1. CuAuK₂Te₂ [P6̄m2, #187]: MACE-MPA-0 (machine-learned potential) elastic stiffness coefficient c44 7.78 GPa, Poisson's ratio (Hill) 0.262, polycrystalline longitudinal elastic wave velocity vl 2.906 km s⁻¹, aggregate shear-wave velocity VS 1.651 km s⁻¹, Debye characteristic temperature from elastic data 172.9 K
2. Sr2Zn2In2GaSn3 [C2]: PET-OMat-S (machine-learned potential) (remark: without LO-TO splitting) maximum zone-center phonon frequency (no LO-TO splitting) 186 cm⁻¹
3. NiAg2Si [I-4m2]: r²SCAN (remark: doubtful: it relaxed to a cell whose proportions differ from the given one's by over 8%) average DOS within approximately ±0.2 eV of the Fermi level 0.431 states/eV per atom, ⟨vF⟩ 7.565 10⁵ m/s, elastic stiffness coefficient c11 -87.59 GPa, elastic stiffness coefficient c12 357.5 GPa, elastic stiffness coefficient c13 136.8 GPa, elastic stiffness coefficient c33 143.9 GPa
4. Cu₃RbSSe [P3m1, #156]: HSE06 Debye characteristic temperature from elastic data 155.0 K
5. SnRu₂MnSc₂ [C2/m, #12]: HISS net magnetic moment μ 0.51 μB per atom
6. GaAl3N2P2 [P3m1]: MACE-MPA-0 (machine-learned potential) volume 15.6 Å^3/atom
7. B2 ZnMn [Pm3̄m, #221]: PBEsol (remark: without LO-TO splitting) maximum zone-center phonon frequency (no LO-TO splitting) 252 cm⁻¹
8. IrMoSi [Imma, #74], in the unit cell of MoIrAl: BEEF-vdW average DOS within approximately ±0.2 eV of the Fermi level 0.601 states/eV per atom
9. RbIrS2 [R-3m]: PET-MAD-S 1.6+D3(BJ) (machine-learned potential) enthalpy of formation -0.91 eV atom⁻¹
10. Cu₂NaAgSe₂ [P3̄m1, #164]: HSE06 (remark: doubtful) calculated minimum direct energy gap 0.643 eV
11. ScFrSe₂ [P6₃/mmc, #194]: PBEsol calculated band gap Eg 1.21 eV
12. FeNaO₆Br [P312, #149]: MACE-MPA-0+D3(BJ) (machine-learned potential) (remark: doubtful: it relaxed to a cell whose proportions differ from the given one's by over 8%) elastic stiffness coefficient c44 18.11 GPa, Poisson's ratio (Hill) 0.329, polycrystalline longitudinal elastic wave velocity vl 4.866 km s⁻¹, aggregate shear-wave velocity VS 2.457 km s⁻¹, Debye characteristic temperature from elastic data 358.8 K
13. In₂V₃ZrC₂ [P3m1, #156]: PET-MAD-S 1.6 (machine-learned potential) isotropic shear modulus μ (Hill approximation) 86.74 GPa, Hill Young's modulus EH 212.8 GPa, elastic stiffness coefficient c11 241.8 GPa, elastic stiffness coefficient c12 72.59 GPa, elastic stiffness coefficient c13 74.65 GPa, elastic stiffness coefficient c33 239.4 GPa
14. anti-CdI2-type Ti2O [P-3m1], +2% uniaxial strain along [1-100]: HSE06 softest optical mode frequency at q = 0 (negative if unstable) 176.6 cm⁻¹
15. AlSr₂AsO₆ [Fm3̄m, #225], uniaxial strain ∥ [111]: +2%: PBEsol (remark: doubtful) mean high-frequency relative permittivity 4.241, zero-frequency electronic refractive index (directional average) 2.059, linear birefringence (e-ray index minus o-ray index) 0.003
16. Ga₃PdIr₂ [P4/mmm, #123]: HSE06 softest optical mode frequency at q = 0 (negative if unstable) 48.55 cm⁻¹
17. ordered In₀.₇₅Al₀.₂₅P₀.₇₅Sb₀.₂₅ [R3m, #160], [0001]–[112̄0] shear strain: +2.25%: PBEsol softest optical mode frequency at q = 0 (negative if unstable) 31.06 cm⁻¹
18. ordered Cd₀.₂Mg₀.₈S₀.₈Se₀.₂ [I4̄m2, #119]: HSE06 (remark: doubtful: it includes the strain energy of another functional's geometry) enthalpy of formation -1.38 eV atom⁻¹
19. Cu₃AgRu₂ [Amm2, #38], pressure: 1.5 GPa: r²SCAN volume 13.3 Å^3/atom
20. Al₅N₂As₃ [Cm, #8]: r2SCAN+D3(BJ)+SOC calculated band gap Eg 0.00 eV
21. BiKSTe [R3m, #160]: AFQMC cohesive energy Ec 3.021 eV atom⁻¹
22. strontium peroxide [Immm, #71], in the unit cell of CaO₂: r²SCAN (remark: without LO-TO splitting) maximum zone-center phonon frequency (no LO-TO splitting) 964 cm⁻¹ [experiment: unstrained SrO2 (I4/mmm): highest zone-centre phonon 865 cm⁻¹ (powder, Raman)]
23. Ga₆N₂P₂BiSb [P1, #1]: PET-OMat-S (machine-learned potential) enthalpy of formation -0.10 eV atom⁻¹
24. ordered Zr₂PSe₁.₅S₀.₅ [Pm, #6], uniaxial strain ∥ [100]: -1.5%: HSE06+D3(BJ) calculated band gap Eg 0.00 eV
25. CaMg₂I₆ [C2/m, #12]: PET-OMat-S+D3(BJ) (machine-learned potential) bulk modulus 15 GPa
26. Pt₂V [I4/mmm, #139]: RPA@r2SCAN enthalpy of formation -0.50 eV atom⁻¹ [experiment: Pt2V (Immm): formation enthalpy -111.6 kJ/mol, or -0.3856 eV/atom (direct synthesis calorimetry at 1473 K)]
27. InCuAu₂ [I4/mmm, #139]: PBEsol (remark: without LO-TO splitting) maximum zone-center phonon frequency (no LO-TO splitting) 163 cm⁻¹
28. Pd₂Mo [Immm, #71], in the unit cell of TiPd₂: r²SCAN average DOS within approximately ±0.2 eV of the Fermi level 0.702 states/eV per atom, ⟨vF⟩ 3.695 10⁵ m/s, directionally averaged bare plasma frequency 4.550 eV, directionally averaged resistivity–mean free path product 11.08 10⁻¹⁶ Ω m²
29. ordered In₀.₆Ga₀.₄P₀.₄As₀.₆ [R3m, #160]: r2SCAN+D3(BJ)-ATM+SOC enthalpy of formation -0.37 eV atom⁻¹
30. WAl₂O₆ [P3̄1m, #162], pressure: 10 GPa: PBEsol volume 9.0 Å^3/atom
31. hexagonal diamond Si [P63/mmc], -3% biaxial strain in the (10-10) plane: PBEsol softest optical mode frequency at q = 0 (negative if unstable) 72.18 cm⁻¹, average κL at 300 K 94.63 W/mK, κph(300 K) perpendicular to the c axis 99.66 W/mK, κL along the c axis at 300 K 84.57 W/mK, average lattice thermal conductivity of the isotopically pure crystal at 300 K 99.43 W/mK [experiment: unstrained Si (Fd-3m): thermal conductivity 150 W/(m K) (bulk); unstrained Si (diamond cubic, Fd-3m): thermal conductivity 150 W/(m K) (300 K); unstrained Si (diamond, Fd-3m): thermal conductivity 1.5 W/(cm K)]
32. ordered Mg₀.₅Zn₀.₅SiN₂ [I4̄, #82]: MS1 volume 10.4 Å^3/atom